Within vdW-DF2, LiZnAs (space group Cmc21) is found to have a volume per atom of 19.2 Å³ per atom. Within rVV10, Bi4Te4SeS (space group P2/m) is found to have a volume per atom of 33.4 Å³ per atom. Ca4MgTe3S2 (space group Imm2) was studied in PBEsol, where its volume per atom equals 26.7 Å³ per atom. Within r2SCAN, RbCdIrCl6 (space group #149) is found to have a volume per atom of 29.9 Å³ per atom. Within WC, Na2AlI3 (space group #71) is found to have a volume per atom of 33.6 Å³ per atom. Within r2SCAN, WSi (space group #198) is found to have a volume per atom of 14.4 Å³ per atom. Within vdW-DF3-opt1, CsMg4PAs2 (space group P4/mmm) (at 4.5 GPa) is found to have a volume per atom of 22.8 Å³ per atom. ZnSbS3 (space group #12) was studied in rVV10, where its volume per atom equals 24.3 Å³ per atom. NiRhAl2 (space group #119) was studied in HSEsol, where its volume per atom equals 12.5 Å³ per atom. Ti3Ru4Pt (space group #47) was studied in PBEsol, where its volume per atom equals 14.2 Å³ per atom. tetragonal dichromium boride was studied in PET-OMat-S (machine-learned potential), where its volume per atom equals 9.4 Å³ per atom. In experiments on it, the volume is 9.67 Å³/atom (diffraction). MoWO4 (space group P-421m) was studied in PBEsol, where its volume per atom equals 11.0 Å³ per atom. Within HSE06, HfMg5 (space group #10) is found to have a volume per atom of 22.1 Å³ per atom. ordered Cd0.25Hg0.25Zn0.5Se (space group #156) (2 GPa) was studied in Stillinger-Weber (force field), where its volume per atom equals 24.4 Å³ per atom. Within PET-OMat-S (machine-learned potential), Zr3As4 (space group I-43d) is found to have a volume per atom of 19.6 Å³ per atom. Within SOGGA, Si3C (space group #156) (9 GPa) is found to have a volume per atom of 12.5 Å³ per atom. LuGeNO2 (space group #74) was studied in PBEsol, where its volume per atom equals 10.5 Å³ per atom. Within HSE06, ordered Cs1.5Rb0.5NiO2 (space group #38) is found to have a volume per atom of 26.1 Å³ per atom. ordered MgS0.6Se0.2Te0.2 (space group #44) (0.5 GPa) was studied in PBEsol, where its volume per atom equals 24.9 Å³ per atom. EuPtSn2Si (space group #107) was studied in r2SCAN, where its volume per atom equals 22.9 Å³ per atom. Within r2SCAN, CaAuSi (space group #187) is found to have a volume per atom of 21.4 Å³ per atom. Within MACE-MPA-0 (machine-learned potential), ordered Ba0.75Sr0.25 (space group #139) is found to have a volume per atom of 60.9 Å³ per atom. Within B1WC, Hg3STe2 (space group #44) is found to have a volume per atom of 30.9 Å³ per atom. Hf4AsC2S (space group P-6m2) was studied in MACE-MPA-0 (machine-learned potential), where its volume per atom equals 15.4 Å³ per atom.